Crystal  Space group  Case  expt.  Method  Remark  Result
potassium hydrogen selenite  No. 2  N atom occupying an O lattice site (N_O) (next to 1 H and 1 Se), 1 in every 12 substituted  -  mBEEF  -  theoretical widest gap near the Fermi level 3.093 eV; theoretical gap between filled and empty levels 1.412 eV
PdAgO2  P2/m  -  -  MACE-MPA-0 (machine-learned potential)  -  bulk modulus 86 GPa
Ta2N  P-31m  S substituting for N (site 2 of 2), 1 in 9  -  AM05  doubtful: it includes the strain energy of another functional's geometry  substitution energy 3.2 eV
PbN3Br  No. 62  -  -  HISS  -  theoretical band gap 3.8 eV
(010) Na2PtS2 surface  No. 71  13.2 Å slab  -  r²SCAN+D3(BJ)-ATM  -  ionization energy 4.9 eV
CeN  Fm-3m  (110) surface, 8.8 Å film  -  optPBE-vdW  -  work function 2.6 eV
(100) CaHOF surface  No. 31  8.8 Å slab  -  DFT (LDA)  -  ionization energy 5.7 eV
BeO  P42/mnm  Au substituting for Be, 1 in 32  -  DFT-PBEsol  -  net spin moment of the cell 1 μB; largest spin moment on one atom 0.418 μB
(10-10) RuAl6Si2 surface  No. 189  5.8 Å slab  -  HISS  -  theoretical band gap 0.0 eV
Zr4AsSe2S3  No. 12  -  -  DFT-PBEsol  -  theoretical band gap 0.0 eV
Mg4LaZn  No. 51  -  -  DFT-PBEsol  -  density of states within about 0.4 eV of the Fermi level 0.573 states/eV per atom
(001) FePt2 surface  No. 139  11.3 Å slab  -  DFT (LDA)  -  density of states within about 0.2 eV of the Fermi level 0.858 states/eV per atom; spin polarisation near the Fermi level -26.40 %; largest spin moment on one atom 2.979 μB
(100) Rb3NiO2 surface  No. 136  9.3 Å slab  -  DFT-PBEsol  -  density of states within about 0.2 eV of the Fermi level 1.004 states/eV per atom; spin polarisation near the Fermi level -90.58 %; largest spin moment on one atom 0.855 μB
Fe6Co2Pd3Ni  No. 99  -  -  DFT-PBEsol  -  density of states within about 0.4 eV of the Fermi level 0.847 states/eV per atom; spin polarisation near the Fermi level -56.70 %; shear modulus (Hill average) 87.11 GPa; Young's modulus (Hill average) 228.2 GPa; elastic constant C11 312.8 GPa; elastic constant C12 99.74 GPa
ScTaGa  No. 129  Sn atom occupying a Ga lattice site (Sn_Ga), 1 in every 8 substituted  -  HSEsol  -  density of states within about 0.4 eV of the Fermi level 0.392 states/eV per atom
MnPt2Zn8  Immm  (010) surface, 10.5 Å film  -  SOGGA  not the ground state  work function 4.4 eV
(10-11) Mo3N2 surface  No. 166  7.3 Å slab  -  hybrid DFT (HSE06)  -  theoretical band gap 0.0 eV
Sc2ZrN3  No. 71  -  -  r²SCAN+D3(BJ)  -  volume 11 Å³ per atom
FeAl  Pm-3m  -  ordered moment 0 μB (for Fe)  DFT-PBEsol  -  density of states within about 0.4 eV of the Fermi level 1.161 states/eV per atom; spin polarisation near the Fermi level -57.83 %; largest spin moment on one atom 0.706 μB
Ca3Zr3Te3S2O16  No. 1  small pair separation  -  rev-vdW-DF2  -  theoretical gap between filled and empty levels 0.759 eV
Ti6Sn2O  No. 225  neutral missing O atom (v_O), cell size N_atoms = 36  -  SG4  -  density of states within about 0.4 eV of the Fermi level 1.179 states/eV per atom
Nb4WCr3N4  No. 38  -  -  DFT-PBEsol  -  density of states within about 0.4 eV of the Fermi level 0.371 states/eV per atom
RbAuC2  No. 123  neutral Rb self-interstitial (Rb_i), 32-atom cell, μi = μi(pure element)  -  r²SCAN+D3(BJ)  -  formation energy -0.3 eV
(11-20) V2Ru3Ge2 surface  No. 160  6.2 Å slab  -  DFT-PBEsol  -  surface energy 2.3 J/m²
(11-20) α-gallium oxide surface  -  5.0 Å slab  -  DFT (LDA)  doubtful: it includes the strain energy of another functional's geometry  surface energy 1.7 J/m²
(001) β-osmium tetraphosphide surface  -  11.7 Å slab  -  MACE-MPA-0 (machine-learned potential)  -  surface energy 1.5 J/m²
(010) Sc4CN surface  No. 12  4.9 Å slab  -  hybrid DFT (HSE06)  -  theoretical band gap 0.0 eV
(100) Ta5WC6 surface  No. 12  14.1 Å slab  -  hybrid DFT (HSE06)  -  density of states within about 0.2 eV of the Fermi level 0.209 states/eV per atom
(001) SnGe2 surface  No. 12  film thickness: 8.2 Å, termination: H  -  hybrid DFT (HSE06)  doubtful: this k-mesh is coarse for a metal  electron affinity 3.5 eV
Ti3Mn8Al  No. 156  -  -  DFT-PBEsol  -  density of states within about 0.4 eV of the Fermi level 1.133 states/eV per atom
TaNb2N3  No. 44  O atom occupying a N lattice site (O_N) (site 4 of 4), 1 in every 12 substituted  -  DFT (r2SCAN)  -  substitution energy -0.9 eV
(010) Ge2Sb2SeTe4 surface  No. 8  11.8 Å slab  -  r²SCAN+rVV10  -  ionization energy 4.8 eV